DFT results

Ni4H3 (space group I-42m)
functional: DFT-r2SCAN
net magnetization: 0.00 μ_B/atom

monoclinic I3PZn3 (space group Pm)
functional: r2SCAN+rVV10
ε(0): 8.8

Li2ZrCl6 (space group P-31m)
functional: DFT-HSE06
computed direct band gap: 4.71 eV

cubic AlLi2Tb (space group Fm-3m), temperature: 300, doping: 20
functional: a constant relaxation time in PBEsol with spin-orbit coupling
CRTA Seebeck coefficient α at an n-type carrier density of 10²⁰ cm⁻³ and 300 K: -11 μV/K
thermopower at 300 K for hole doping of 10²⁰ cm⁻³ within the constant scattering time approximation: -10 μV/K

beta-PbO (space group Pbcm)
functional: DFT-r2SCAN
remark: without LO-TO splitting
top zone-centre optical mode: 451 1/cm

NaPdAg6 (space group Fm-3m)
functional: PBEsol with the coupling to phonons
electronic heat capacity coefficient γ_el: 5.04 mJ/(mol K²)

monoclinic HgO5Te2 (space group P21)
functional: DFT-r2SCAN
net magnetization: 0.00 μ_B/atom

monoclinic BiRbS2 (space group C2/c)
functional: r2SCAN+rVV10
formation energy: -0.88 eV per atom

monoclinic AsCs2SbSn (space group C2/m)
functional: DFT-r2SCAN
computed energy gap: 1.02 eV

monoclinic GaSe (space group C2/m)
functional: DFT-HSE06
computed direct band gap: 2.35 eV
measured: GaSe (hexagonal layered): smallest direct gap = 2.2 eV

cubic CaGe2S5 (space group Fd-3m)
functional: r2SCAN+rVV10
computed Kane energy at the minimum direct band gap: 0.00 eV

trigonal Ga7Zr9 (space group P312)
functional: DFT-r2SCAN
net magnetization: 0.00 μ_B/atom

monoclinic Ba2Mg2S3Se (space group Cm)
functional: DFT-HSE06
computed direct band gap: 3.37 eV

tetragonal As3Cd2KMg2 (space group P-4m2)
functional: DFT-HSE06
computed energy gap: 1.17 eV

tetragonal AlLi5Se (space group P4/mmm)
functional: DFT-r2SCAN
average volume per atom: 17.6 A^3/atom

hexagonal In2Y (space group P6/mmm)
functional: DFT-r2SCAN
crystal density: 7.00 g cm⁻³
cohesive energy (E_coh): 3.52 eV per atom
DOS at E_F: 0.446 per eV per atom

K3Sn2O3Br (space group P-3m1)
functional: r2SCAN+rVV10
net magnetization: 0.00 μ_B/atom

BaLa2GeF4 (space group R-3m)
functional: DFT-HSE06
computed direct band gap: 1.18 eV

PdSe2 (space group C2/c)
functional: optB86b-vdW
average volume per atom: 20.2 A^3/atom
measured: PdSe2 (Pbca): volume = 21.20 Å³/atom (diffraction)

orthorhombic F3Y (space group Cmcm)
functional: DFT-r2SCAN
crystal density: 5.06 g cm⁻³
decomposition energy (negative if stable): 27 meV/atom
cohesive energy (E_coh): 6.15 eV per atom
measured: F3Y (Pnma): cohesive energy = 6.14 eV per atom (heats of formation); F3Y (orthorhombic F3Y type, Pnma): density = 5.069 g/cm³ (X-ray density, X-ray diffraction)

Sr2Pt (space group R-3m), pH: 7
functional: a Pourbaix diagram (r2SCAN, with tabulated energies of ions and oxides)
ΔG_pbx (pH 7, 1.23 V): 4.85 eV per atom
atomic fraction lost to dissolution or gas evolution at pH 7 and 1.23 V (excluding O and H): 67 %
volume ratio of oxygen-containing solid products to the parent phase at pH 7 and 1.23 V: 0.3

trigonal O14Rb3V5 (space group P31m)
functional: DFT-r2SCAN
formation energy: -2.55 eV per atom

monoclinic Rb2O2H(OH)·H2O (space group Pm)
functional: DFT-HSE06
computed direct band gap: 4.85 eV

hexagonal As2Sn2Sr (space group P63mc)
functional: r2SCAN+rVV10
average volume per atom: 28.5 A^3/atom
measured: As2Sn2Sr (R3m): volume = 27.27 Å³/atom (diffraction)

ThHf(CN2)N2 (space group Cmcm)
functional: DFT-HSE06
computed direct band gap: 2.85 eV

triclinic Na4O5W (space group P-1)
functional: DFT-HSE06
average volume per atom: 12.0 A^3/atom

orthorhombic Br4Cs2Hg (space group Pnma)
functional: r2SCAN+rVV10
average volume per atom: 39.2 A^3/atom
measured: volume = 40.61 Å³/atom (295 K, diffraction)

BaRhIrAs2 (space group I-4m2)
functional: DFT-r2SCAN
average volume per atom: 21.4 A^3/atom

ZrI2 (space group R3m)
functional: r2SCAN+rVV10
crystal density: 6.18 g cm⁻³
decomposition energy (negative if stable): 24 meV/atom
cohesive energy (E_coh): 3.99 eV per atom

LaTh2BiSb2 (space group P-3m1)
functional: DFT-r2SCAN
net magnetization: 0.00 μ_B/atom

tetragonal NOScZr (space group P4/mmm)
functional: DFT-r2SCAN
formation energy: -2.50 eV per atom

CsSb2F7 (space group C2)
functional: DFT-r2SCAN
average volume per atom: 18.8 A^3/atom
measured: CsSb2F7 (C2/c): volume = 18.58 Å³/atom (diffraction)